First-principles data

Measurements on KTaO3 (Pm-3m) find a smallest direct gap of 4.15 eV (295 K, spectroscopic ellipsometry). GLLB-SC gives cubic perovskite KTaO3 a theoretical smallest direct gap of 4.986 eV.
DFT-r2SCAN gives Ti6Nb4CoPd (I4/mmm, No. 139) a volume of 16.3 Å³/atom.
DFT-PBEsol gives FeIr3 (P4/mmm) (+1.2% biaxial strain in the (110) plane) a magnetic moment of 0.00 μB/atom.
As measured, unstrained BiNbO4 (P-1) has a volume of 13.55 Å³/atom (diffraction). HISS predicts that BiNbO4 (Cmc21, No. 36) (+1.5% [010] uniaxial strain) has a volume of 13.9 Å³/atom.